Simulation summary

We ran PBEsol on Co2Ni2SnGe (cobalt nickel tin germanide) (space group #26) and found that its atomic volume is 12.3 Å³ per atom.
When Ti4AlN3 (space group P63/mmc) (+2% biaxial strain in the (10-10) plane) is calculated with r2SCAN, the atomic volume is 11.6 Å³ per atom. Experiment gives unstrained Ti4AlN3 (P63/mmc) a volume of 11.33 Å³/atom (diffraction).
When intermetallic Mg3Sc2Co2 (space group #12) is calculated with r2SCAN, the atomic volume is 18.4 Å³ per atom.
We ran HSE06+D3 on CH2N4 (space group #1) and found that its atomic volume is 10.5 Å³ per atom.
When intermetallic HfPdCuIn (space group #216) is calculated with PET-OMat-S (machine-learned potential), the atomic volume is 17.2 Å³ per atom.
We ran vdW-DF2 on Hf5Pd (space group Cmmm) (+0.5% uniaxial strain along [100]) and found that its atomic volume is 22.1 Å³ per atom.
We ran r2SCAN on Y2Mn3FeSi4 (yttrium manganese iron silicide) (space group #115) (remark: doubtful) and found that its atomic volume is 15.7 Å³ per atom.
When intermetallic Hf2NbTl (space group #63) is calculated with HISS, the atomic volume is 20.9 Å³ per atom.
When intermetallic Au8In (space group #139) (under uniaxial strain of -2.25% in the [110] direction) is calculated with PBEsol, the atomic volume is 17.4 Å³ per atom.
When W2LaSi2C (space group #123) is calculated with MACE-MPA-0 (machine-learned potential), the atomic volume is 16.5 Å³ per atom.
We ran SevenNet-0 (machine-learned potential) on CoFe7B4 (cobalt iron boride) (space group #38) (at a pressure of 6 GPa) and found that its atomic volume is 8.7 Å³ per atom.
When TiPbGe2O7 (space group #5) is calculated with PBEsol, the atomic volume is 12.9 Å³ per atom.
When Ba2UCdO6 (barium uranium cadmium oxide) (space group #225) is calculated with MACE-MPA-0 (machine-learned potential), the atomic volume is 16.8 Å³ per atom.
When In3S (indium sulfide) (space group #44) is calculated with PET-OMAD-S (machine-learned potential), the atomic volume is 25.1 Å³ per atom.
We ran PBEsol on Zn2Ge2Sb3P (space group #5) and found that its atomic volume is 25.7 Å³ per atom.
We ran rVV10 on α-O (space group #12) (under uniaxial strain of +1% in the [010] direction) and found that its atomic volume is 17.4 Å³ per atom.